First-principles data

CoSiGe [P4/mbm], 1 + 1 superlattice by r2SCAN meta-GGA => V/N 12.8 Å³/atom
Ta2RhCu5 [Amm2] by DFT-LDA => density of electronic states g(E) within roughly 0.4 eV on either side of the Fermi level 0.729 states/eV per atom
ceria (CeO2) [Fm-3m] by TM => V/N 13.4 Å³/atom; vs measured: volume = 13.18 Å³/atom (298 K, diffraction)
La4Se3S3 [P-1], 2 + 2 superlattice by DFT (PBEsol) => V/N 27.6 Å³/atom
monoclinic TaMoV2C2 [No. 6] by PET-OMat-S (machine-learned potential) => enthalpy of formation -0.45 eV atom⁻¹
monoclinic Sc2MnFeCoAl [No. 11], 1/1 SL by r2SCAN meta-GGA => density of electronic states g(E) within roughly 0.4 eV on either side of the Fermi level 0.838 states/eV per atom, spin polarization near the Fermi level -25.40 %, maximum site-projected spin moment 2.568 μ_B
PdPtZn2O4 [R-3m], 1 + 1 superlattice by r2SCAN meta-GGA => density of electronic states g(E) within roughly 0.4 eV on either side of the Fermi level 0.601 states/eV per atom
orthorhombic Ni2Pd2Au [No. 47], 1/1 SL by r2SCAN meta-GGA (remark: doubtful: it includes the strain energy of another functional's geometry) => enthalpy of formation 0.04 eV atom⁻¹
monoclinic NaLiTi2S4 [No. 11], 2/2 SL by r2SCAN meta-GGA => ρ 3.088 g/cm³, average nearest-neighbor distance ⟨dNN⟩ 2.498 Å, unit-cell edge length a 6.509 Å, cell parameter along the b axis 3.479 Å, c lattice constant 12.06 Å, β (conventional cell) 90.20 degrees
cubic SrSiO3 [No. 221] by DFT (PBEsol) => theoretical energy gap 2.87 eV
PbSnSe2, sheet by r²SCAN+rVV10 => theoretical energy gap 0.94 eV
orthorhombic NbGeO4 [No. 65], 1/1 SL by DFT (PBEsol) => density of electronic states g(E) within roughly 0.4 eV on either side of the Fermi level 0.212 states/eV per atom
orthorhombic Ba2Ga6SiGe [No. 39], 2/2 SL by r2SCAN meta-GGA (remark: doubtful) => density of electronic states g(E) within roughly 0.4 eV on either side of the Fermi level 0.254 states/eV per atom
orthorhombic Ag4Si2TeSSe4 [No. 26], 2/2 SL by DFT (PBEsol) => median energy of optical excitations 3.819 eV
monoclinic Cd2C3 [No. 12] by DFT (PBEsol) => V/N 14.8 Å³/atom
tetragonal InGaP2 [No. 113], 2/2 SL by r2SCAN meta-GGA => V/N 24.1 Å³/atom